With B3LYP, we obtain for trigonal Al2NP (#156) (-1.5% biaxial strain in the (0001) plane) a calculated direct band gap of 0.587 eV. Calculations on PtCoGeSi (Pmc21) (-1.5% uniaxial strain along [100]) with revPBE yield an electronic density of states near the Fermi level (within about 0.2 eV) of 0.285 states/eV per atom. With DFT (LDA), we obtain for trigonal Re2Cr (#164) (-1.2% biaxial strain in the (10-10) plane) an average volume per atom of 13.4 Å³ per atom. Calculations on La3HgN (Pm-3m) (at 1 GPa) with PBE+D3 yield an average volume per atom of 25.5 Å³ per atom. Calculations on c-BP (+1.5% biaxial strain in the (001) plane) with GW (G0W0 from PBE) yield a calculated direct band gap of 4.089 eV. As measured, BP (F-43m) has a smallest direct gap of 4.25 eV (film, photo- and electroreflectance). With EAM (force field), we obtain for FePtNi2 (P-3m1) a C44 of 62.22 GPa, a Poisson's ratio (Hill) of 0.358, a polycrystalline longitudinal sound velocity of 4.347 km s⁻¹, a vt (polycrystal) of 2.043 km s⁻¹ and a Debye temperature from elastic constants of 300.6 K. With DFT (LDA), we obtain for tetragonal Ta2O5 (#139) a formation energy per atom of -3.00 eV/atom. In the lab, Ta2O5 (phase not stated) shows a formation enthalpy of -489 kcal/mol (298 K). With DFT-PBE, we obtain for monoclinic Ga2Al2NP3 (#8) an average volume per atom of 17.9 Å³ per atom.